{"formula": "paratellurite (TeO2)", "xc": "RPBE", "enthalpy of formation [eV/atom]": -0.83, "experimental value": "formation enthalpy -322.7 kJ/mol (298.15 K)"}
{"formula": "monoclinic CsH2PO4", "sg": "P2_1/m", "xc": "HSE06+D3", "enthalpy of formation [eV/atom]": -1.96, "experimental value": "formation enthalpy -374 kcal/mol (298 K)"}
{"formula": "Zn2P2S6", "sg": "C2/m", "xc": "AM05", "remark": "it relaxed far from the starting structure", "a-axis lattice constant [angstrom]": 5.926, "lattice constant b [angstrom]": 10.265, "c [angstrom]": 11.439, "unit cell parameter beta [degrees]": 100.57, "experimental value": "a = 5.97 Å (on the paper's own axes)"}
{"formula": "jadarite (NaLiHSiB3O8)", "xc": "DFT (r2SCAN)", "V/N [A^3/atom]": 9.8, "experimental value": "volume 9.90 Å³/atom (298 K, diffraction)"}
{"formula": "Pb2(VO)3(SeO3)5", "sg": "Pnma", "case": "on the r2SCAN+U structure", "xc": "HISS", "theoretical minimum direct band gap [eV]": 4.97}
{"formula": "ZnSO4·7H2O", "sg": "P2_12_12_1", "xc": "DFT (r2SCAN)", "binding energy per atom relative to free atoms [eV/atom]": 3.69}
{"formula": "Mg7Si4O14(OH)2", "sg": "C2", "xc": "DFT-PBEsol", "isotropic shear modulus [GPa]": 88.4, "Young's modulus of a randomly oriented polycrystal [GPa]": 219, "orientation-averaged Poisson's ratio": 0.238}
{"formula": "B2 ZrCo", "sg": "Pm-3m", "xc": "vdW-DF2", "spin contribution to the Zr magnetic moment [μB]": 0.08, "spin contribution to the Co magnetic moment [μB]": 1.07}
{"formula": "NaCl-type BaO", "xc": "vdW-DF-cx", "c33 [GPa]": 140, "c44 [GPa]": 33.4, "c66 [GPa]": 33.4, "experimental value": "C44 33.7 GPa (experimental value quoted from Madelung's handbook)"}
{"formula": "pyrophanite (MnTiO3)", "sg": "R-3", "xc": "hybrid DFT (HSE06)", "theoretical electronic band gap [eV]": 3.70}
{"formula": "LuCo3", "sg": "R-3m", "xc": "rVV10", "enthalpy of formation [eV/atom]": -0.23}
{"formula": "γ-Ge3N4", "sg": "Fd-3m", "xc": "RPBE", "bulk modulus K [GPa]": 200, "experimental value": "bulk modulus 254 GPa (room-temperature compression curve)"}